Computed values

| compound | space group | system | method | remark | result | experiment |
|---|---|---|---|---|---|---|
| C$_2$H$_6$Zn | P2$_1$/c | - | G0W0+BSE | - | binding energy of the lowest direct exciton 1.458 eV; energy of the lowest bright exciton 5.860 eV; refractive index at 589 nm with excitons 1.742 | - |
| MoWY$_2$Ge$_2$C | Cm | uniaxial [001] strain of +3% | MGGAC | doubtful: the average over energy may be far from the value at the Fermi level itself, and can even change the other way | density of states within about 0.2 eV of the Fermi level 0.256 states/eV per atom | - |
| wurtzite ZnTe | P63mc | -2.4% biaxial strain in the (10-10) plane | r2SCAN | - | hole mass (harmonic mean over directions) 0.295 m_e; energy relative to the unstrained cell 10.62 meV/atom; mean in-plane stress, positive in tension -2.473 GPa | unstrained ZnTe (F-43m): hole mass 0.6 m_e (300 K) |
| CuRhLa$_2$B$_2$N$_2$ | P$\bar{4}$m2 | - | HSE06 | - | elastic constant C33 236.5 GPa; elastic constant C44 68.39 GPa; Poisson's ratio (Hill average) 0.309; longitudinal speed of sound in a polycrystal 5.683 km/s; transverse speed of sound in a polycrystal 2.988 km/s; elastic Debye temperature 415.8 K | - |
| CdPbCu4O6 | Pmm2 | on the lattice of CaCdCu4O6 | LDA | - | density of states within about 0.4 eV of the Fermi level 0.381 states/eV per atom | - |
| plumbous bromide (PbBr$_2$) | R$\bar{3}$m | - | r2SCAN0 | - | calculated band gap 4.29 eV | PbBr2 (Pnma): band gap 4.1 eV (8 K, two-photon excitation spectroscopy) |
| BiCsS$_2$ | R3m | - | PBEsol | - | bulk modulus 40 GPa | - |
| BiCa$_4$S$_2$Cl | I4/mmm | - | HSE06 | - | elastic constant C33 85.50 GPa; elastic constant C44 23.93 GPa; Poisson's ratio (Hill average) 0.227; longitudinal speed of sound in a polycrystal 4.771 km/s; transverse speed of sound in a polycrystal 2.837 km/s; elastic Debye temperature 312.9 K | - |
| Mn4Fe2GeSi | P-4m2 | -3.6% biaxial strain in the (001) plane | WC | doubtful | net magnetic moment 0.52 μB/atom | - |
| chalcopyrite ZnSnP2 | I-42d | +1% biaxial strain in the (110) plane | HSE06 | - | strain normal to the (110) plane -0.548 % | - |
| Sr2Pt3LiSb4 | P-4m2 | - | HSE06 | - | density of states within about 0.2 eV of the Fermi level 0.300 states/eV per atom | - |
| NaB$_6$C | Amm2 | ε$_{biax}$ = +3% in the (001) plane, all other strains zero | rSCAN | - | calculated smallest direct gap 1.656 eV | - |